Computed values

Q: What does DFT-LDA give for monoclinic Cu₂GeS₃?
A: The elastic stiffness constant C33 is 160 GPa, the elastic stiffness constant C44 is 32.2 GPa and the elastic stiffness constant C66 is 45.8 GPa.

In experiments on SrF2 (Fm-3m), the highest zone-centre phonon is 383 cm⁻¹ (fluorite, 300 K).
Task: estimate the r2SCAN0 result for cubic SrF2 [Fm-3m] (remark: without LO-TO splitting).
Answer: highest-frequency Γ mode without LO–TO splitting 293 cm⁻¹

In the lab, SnTe (Fm-3m) shows a volume of 31.45 Å³/atom (diffraction).
Q: What does GGA-PBE give for rock-salt SnTe [Fm-3m]?
A: The volume per atom is 32.9 Å³/atom.

As measured, YbPO4 (I41/amd) has a = 6.809, c = 5.964 Å (xenotime).
Q: What does revPBE+D3 give for zircon-type YbPO₄?
A: The a-axis lattice constant is 6.866 Å and the lattice parameter c is 6.044 Å.

Experimentally, CdSb (Pbca) has a formation enthalpy of -14.4 kJ/mol (298 K).
Task: estimate the r²SCAN result for CdSb [Pbca].
Answer: E_form -0.11 eV/atom

Q: What does vdW-DF3-opt2 give for La₃Te₄ [I-43d]?
A: The calculated Eg is 0.00 eV.

Q: What does PBE0 give for GdAlO₃ perovskite?
A: The high-frequency dielectric constant ε∞ is 3.90.

Experiment gives NbC (Fm-3m) a formation enthalpy of -138.9 kJ/mol, or -0.7198 eV/atom (298 K).
Q: What does r²SCAN give for rock-salt NbC?
A: The E_form is -0.64 eV/atom.

Measurements on AuTeI (P21/c) find an optical gap of 0.9 eV (approximate value, spectral reflectance).
Task: estimate the G₀W₀@r2SCAN, plus r2SCAN's shift by spin-orbit coupling result for AuTeI [P2₁/c] (after r2SCAN+rVV10 structural relaxation).
Answer: calculated Eg 1.36 eV

Measurements on BaTe (Fm-3m) find a formation enthalpy of -64.4 kcal/mol, or -1.4 eV/atom (298 K).
Task: estimate the HSE result for rock-salt BaTe [Fm-3m].
Answer: E_form -2.05 eV/atom

Q: What does HSEsol give for InTe [Fm-3m] (remark: the same as without the splitting, since it is a metal in HSEsol)?
A: The maximum Gamma-point phonon wavenumber with the LO-TO correction is 85.9 cm⁻¹.

Experiment gives PbSe (Fm-3m) a C44 of 16.42 GPa (rock salt, 195.8 K).
Q: What does r2SCAN+rVV10 give for rock-salt PbSe [Fm-3m]?
A: The elastic stiffness constant C33 is 138 GPa, the elastic stiffness constant C44 is 17.9 GPa and the elastic stiffness constant C66 is 17.9 GPa.